Simulation summary

Crystal & Space group & System & Functional & Remark & Result & observed \\
\hline
FeNiTi$_{2}$O$_{6}$ (iron nickel titanium oxide) & R3, #146 & - & PBE+U & - & max. atomic spin moment m$_{s}$ 3.730 μB & - \\
BiRuO$_{3}$ (bismuth ruthenium oxide) & R3c, #161 & under biaxial strain of +2% in the (11$\bar{2}$0) plane & MACE-MPA-0 (machine-learned potential) & - & strain energy 3.429 meV per atom; mean in-plane stress σ$_{∥}$ (positive = tensile) 2.127 GPa & - \\
KCu$_{2}$VSe$_{4}$ (potassium copper vanadium selenide) & Ama2, #40 & under biaxial strain of -3% in the (100) plane & MACE-MPA-0 (machine-learned potential) & - & average volume per atom 25.1 A^3/atom & unstrained KCu2VSe4 (Ama2): volume 24.37 Å³/atom (293 K, diffraction) \\
Mo6CoSe8 & R-3 & - & MACE-MPA-0 (machine-learned potential) & - & single-crystal elastic constant C11 57.90 GPa; single-crystal elastic constant C12 21.00 GPa; single-crystal elastic constant C13 34.33 GPa; single-crystal elastic constant C33 124.6 GPa; single-crystal elastic constant C44 29.65 GPa & - \\
Ba2TiNbO6 & P-3m1 & - & SevenNet-0 (machine-learned potential) & - & formation energy per atom -2.79 eV/atom & - \\
ordered Mg$_{0.5}$Zn$_{0.5}$O & P3m1, #156 & -2% uniaxial strain parallel to [0001] & PBEsol & - & lowest q = 0 optical phonon frequency ν$_{opt}$ (minus sign if imaginary) 134.1 1/cm & - \\
BaAl$_{4}$ intermetallic & I4/mmm, #139 & under biaxial strain of +4.5% in the (001) plane & PBE+D3 & - & lowest q = 0 optical phonon frequency ν$_{opt}$ (minus sign if imaginary) 62.93 1/cm & - \\
ordered Cs$_{0.75}$Rb$_{0.25}$Cl & Cmmm, #65 & (001) biaxial strain, ε$_{∥}$ = +2%, ε$_{⊥}$ = 0 & HSE06@PBE & - & calculated band gap 6.01 eV & - \\
TlAlSb$_{2}$ (thallium aluminum antimonide) & P$\bar{4}$m2, #115 & +4.5% shear, axes [100] and [001] & PET-OMAD-S (machine-learned potential) & without LO-TO splitting & highest optical phonon frequency at Γ 295 1/cm & - \\
Y$_{3}$Al$_{5}$N$_{8}$ (yttrium aluminum nitride) & Cmm2, #35 & - & LDA & - & formation energy per atom -1.56 eV/atom & - \\
Sn$_{4}$Pb$_{2}$Se$_{3}$Te$_{3}$ & P2/m, #10 & under biaxial strain of -1.2% in the (001) plane & PET-MAD-S 1.6 (machine-learned potential) & - & strain energy 1.489 meV per atom; mean in-plane stress σ$_{∥}$ (positive = tensile) -0.652 GPa & - \\
InGa3Sb4 & P-43m & -2.25% biaxial strain in the (111) plane & PBE & - & unit-cell edge length a 6.245 Å; density 5.535 g/cm3; average nearest-neighbor distance 2.682 Å; shortest In–neighbor distance in the first coordination shell 2.786 Å; longest In bond length in the first coordination shell 2.807 Å; out-of-plane strain ε$_{⊥}$ for the (111) orientation 1.203 % & - \\